First-principles data

Fe3Ni4Pt (No. 47), +0.5% uniaxial strain along [100]
functional: EAM (force field)
atomic volume: 11.3 Å3/atom

C6Cu3FeN6 (No. 162), -1% biaxial strain in the (11-20) plane
functional: PET-OMat-S (machine-learned potential)
atomic volume: 17.4 Å3/atom

CO2 (No. 60)
functional: DFT-LDA
atomic volume: 12.3 Å3/atom
experiment: CO2 (Pa-3): volume 14.82 Å³/atom (150 K, diffraction)

CrMo5N6 (No. 12)
functional: HSE
atomic volume: 9.7 Å3/atom

HfMo4O16Zr (No. 5), -1% biaxial strain in the (001) plane
functional: GGA-PBEsol
atomic volume: 12.6 Å3/atom

TaN (P-62m)
functional: r²SCAN
atomic volume: 11.4 Å3/atom
experiment: volume 11.34 Å³/atom (diffraction)

Ta2Ag2C (R-3m)
functional: GGA-PBEsol
atomic volume: 15.1 Å3/atom

Al4CoGe2Sc2 (No. 139), -1.2% biaxial strain in the (100) plane
functional: PET-OMat-S (machine-learned potential)
atomic volume: 16.8 Å3/atom